1. Ba6ZnHg2In3 [Immm, orthorhombic]: PBEsol enthalpy of formation -0.43 eV atom⁻¹
2. RuB2 [Pmmn]: r2SCAN enthalpy of formation -0.31 eV atom⁻¹
3. corundum-type Ti2O3 [R-3c, rhombohedral]: rVV10 (remark: doubtful: it includes the strain energy of another functional's geometry) enthalpy of formation -3.09 eV atom⁻¹; vs experimental value: formation enthalpy = -1521 kJ/mol (298 K, Kubaschewski thermochemical tables)
4. Ca3Sn2O7 [Cmc21, orthorhombic]: SCAN+rVV10 (remark: doubtful: it includes the strain energy of another functional's geometry) enthalpy of formation -2.70 eV atom⁻¹